r2SCAN meta-GGA predicts that the neutral Nᵢ defect in hexagonal Co₆TaW in No. 187 (24-site supercell, all Δμ = 0 relative to the elemental phases) (remark: doubtful: it includes the strain energy of another functional's geometry) has a formation energy of -0.03 eV.
DFT-LDA gives hexagonal iron monogermanide (101̄0) (5.7 Å thin film) (remark: doubtful: it includes the strain energy of another functional's geometry) a surface energy of 1.97 J m⁻².
DFT (PBEsol) gives orthorhombic Ge₂NiPt (010) in No. 26 (6.0 Å thin film) a surface energy of 1.88 J m⁻².
PBE+D3 predicts that the neutral V_S defect (site 2 of 2) in trigonal GeSSe in No. 156 (24-site supercell, all Δμ = 0 relative to the elemental phases) has a formation energy of 0.99 eV.
DFT (PBE) predicts that monoclinic Cd₂O₈SSe in No. 6 has a cell parameter a of 4.994 Å, a length of lattice vector b of 6.613 Å and a lattice parameter c of 5.014 Å.
DFT (PBE) predicts that orthorhombic Al₄As₅Ga (100) in No. 44 (8.0 Å thin film) has a computed Eg of 1.18 eV.
HSEsol gives trigonal AlAsGaSb (112̄0) in No. 156 (4.2 Å thin film) a computed Eg of 2.27 eV.
DFT (PBE) gives the Bi_Ge defect (site 2 of 6) in trigonal Ge₆PbSi₅ in No. 156 (substituted fraction x = 1/18) an electronic DOS in a window of about ±0.4 eV centered on the Fermi energy of 0.205 states/eV per atom.
DFT (PBE) predicts that trigonal AsGaInSb (112̄0) in No. 156 (4.4 Å thin film) has an ionization potential (IP) of 5.21 eV.
r2SCAN+D3(BJ) gives a 2D slab of monoclinic BiSbTe₃ in No. 11 (2-layer) an average distance from each atom to its closest neighbor of 3.016 Å, a thickness t measured between outermost atomic centres of 17.92 Å and an average interlayer spacing of 10.46 Å.
r2SCAN meta-GGA predicts that the neutral Taᵢ defect in rhombohedral Ba₂LaO₆Ta in No. 148 (30-atom supercell) has a largest displacement of a host atom of 1.644 Å.
r2SCAN+D3(BJ)-ATM predicts that InGa3AlBP6 in P1 has an electron effective mass of 0.37 m0.
DFT (PBE) gives orthorhombic MgO₂Zn (100) in No. 59 (6.1 Å thin film) (remark: doubtful: the cells may differ in a second way, such as a distortion that only some of them made, so their differences needn't come from the stated change) a CBM depth below vacuum of 2.77 eV.
HSE06@PBE gives tetragonal BrO₂PbSb in No. 107 a computed minimum direct energy gap of 3.095 eV. Experiment gives BrO2PbSb (alloy, I4/mmm) a band gap of 2.67 eV (UV/Vis diffuse reflectance).
DFT (PBEsol) predicts that monoclinic Ag₂Pd (100) in No. 12 (4.2 Å thin film) has a surface energy of 1.58 J m⁻².
PBE+D3(BJ) gives zinc telluride a computed maximum bandgap in the neighbourhood of the Fermi energy of 1.201 eV and a computed HOMO-LUMO gap of 1.201 eV. In the lab, ZnTe (F-43m) shows a band gap of 2.26 eV (bulk).